monoclinic BiAuSb (C2, no. 5), neutral bismuth vacancy (V<sub>Bi</sub>), Bi-rich
functional: r2SCAN+rVV10
formation energy: 0.82 eV

orthorhombic NiPr (Cmcm, no. 63)
functional: DFT-r2SCAN
volume per atom: 22.3 A^3/atom
expt.: volume 22.06 Å³/atom (diffraction)

sudburyite (PdSb) (P6<sub>3</sub>/mmc, no. 194)
functional: DFT-r2SCAN
net spin moment: 0.00 μB per atom

cubic AlIn<sub>3</sub>P<sub>4</sub> (P-43m, no. 215)
functional: r2SCANh
net spin moment: 0.00 μB per atom

Y3AlO6 (R-3)
functional: r2SCAN+rVV10
net spin moment: 0.00 μB per atom

Ba7HgAl16O32 (P1)
functional: r2SCAN0
calculated bandgap: 5.31 eV

orthorhombic BiRhCa (Pnma, no. 62)
functional: DFT-r2SCAN
volume per atom: 23.1 A^3/atom

ScGeO3 (P-31m)
functional: DFT-HSE06
formation energy: -2.59 eV/atom

hexagonal Ga<sub>2</sub>Rh<sub>3</sub>Ca (P6/mmm, no. 191)
functional: DFT-r2SCAN
formation energy: -0.70 eV/atom

hexagonal GaPtTi (P6<sub>3</sub>/mmc, no. 194), (0001) face
functional: DFT-r2SCAN
γ<sub>surf</sub>: 1.40 J/m2

cubic La<sub>3</sub>NI<sub>3</sub> (I4<sub>1</sub>32, no. 214)
functional: r2SCAN+rVV10
shear elastic modulus: 25 GPa
tensile modulus: 64 GPa

rhombohedral Sn<sub>2</sub>PdLi (R3m, no. 160)
functional: DFT-r2SCAN
density: 6.84 g/cm^3
E<sub>compound</sub> − E<sub>competing</sub> phases: 30 meV per atom
cohesive energy: 3.46 eV/atom
DOS at E<sub>F</sub>: 0.28 per eV per atom

monoclinic SnHgAg<sub>2</sub>Te<sub>2</sub>Se<sub>2</sub> (C2, no. 5)
functional: r2SCAN+rVV10
volume per atom: 30.2 A^3/atom

tetragonal Nb<sub>2</sub>Ta<sub>2</sub>Ti (I4/mmm, no. 139), (110) face
functional: DFT-r2SCAN
remark: on (110), with the saddle 0.59 eV below the gas
activation barrier E<sub>a</sub> for dissociative adsorption of NH<sub>3</sub>(g) calculated with the r2SCAN functional: 0.00 eV

triclinic Al<sub>8</sub>Cu<sub>4</sub>Ag<sub>4</sub>Te<sub>15</sub>Se (P1, no. 1), (111) face
functional: DFT-r2SCAN
γ<sub>surf</sub>: 0.38 J/m2

tetragonal GdBa<sub>2</sub>O<sub>4</sub> (I4/mmm, no. 139)
functional: DFT-r2SCAN
shear elastic modulus: 43 GPa
tensile modulus: 110 GPa

hexagonal Cu<sub>2</sub>Pt<sub>3</sub>Sr (P6/mmm, no. 191)
functional: DFT-r2SCAN
mean formation energy of a set of vacancies: 1.53 eV

tetragonal TbNaSe<sub>4</sub> (P4/nbm, no. 125)
functional: DFT-r2SCAN
formation energy: -1.29 eV/atom

ScSnO2 (R-3m), (0001) surface
functional: DFT-r2SCAN
vacuum work function: 2.98 eV

T2-Al<sub>2</sub>MgC<sub>2</sub>, boron on the carbon site (B<sub>C</sub>)
functional: r2SCAN+rVV10, against HSE06's band edges
deepest defect level measured from the nearest band edge: 0.66 eV
donor energy level below the bottom of the conduction band: 2.23 eV
dopant acceptor level above the VBM: 0.66 eV

triclinic La<sub>5</sub>Te<sub>7</sub> (P-1, no. 2)
functional: r2SCAN+rVV10
shear elastic modulus: 18 GPa
tensile modulus: 46 GPa

monoclinic Ta<sub>2</sub>Zn<sub>3</sub>O<sub>8</sub> (C2/c, no. 15)
functional: DD-r2SCANH with spin-orbit coupling
calculated bandgap: 6.49 eV
expt.: band gap 4.5 eV (powder, UV-Vis diffuse reflectance)

monoclinic Ti<sub>4</sub>GeSi<sub>3</sub> (P2<sub>1</sub>/m, no. 11)
functional: DFT-r2SCAN
formation energy: -0.75 eV/atom

tetragonal Ru<sub>2</sub>CsS<sub>2</sub> (I4/mmm, no. 139), (001) face
functional: DFT-r2SCAN
γ<sub>surf</sub>: 0.33 J/m2

orthorhombic ZnGeN<sub>2</sub>
functional: HSE06 with spin-orbit coupling where it matters, at 300 K
conduction-band DOS effective mass from HSE06: 0.22 mₑ

LiAlSe2 (I-42d), (110) surface
functional: r2SCAN+rVV10
ionization potential (IP): 6.36 eV

orthorhombic Pd<sub>3</sub>BaSi (Imma, no. 74), (110) face
functional: r2SCAN+rVV10
vacuum work function: 3.68 eV

orthorhombic Al<sub>2</sub>Mg<sub>4</sub>La (Pnnm, no. 58), no spin
functional: DFT-r2SCAN
formation energy: -0.18 eV/atom

monoclinic Ir<sub>2</sub>SnO<sub>6</sub> (C2/m, no. 12), (001) face
functional: r2SCAN+rVV10
remark: may be polar
γ<sub>surf</sub>: 1.43 J/m2

orthorhombic Tm<sub>2</sub>BaS<sub>4</sub> (Pnma, no. 62)
functional: DFT-HSE06
remark: 4f levels left out
calculated direct gap E<sub>g</sub>^dir: 2.63 eV
calculated band gap in the presence of spin-orbit coupling: 2.60 eV

tetragonal Fe<sub>2</sub>As (P4/nmm, no. 129)
functional: DFT-r2SCAN
formation energy: -0.03 eV/atom

GaTi<sub>4</sub>C<sub>3</sub> MAX phase
functional: DFT-r2SCAN
shear elastic modulus: 149 GPa
tensile modulus: 353 GPa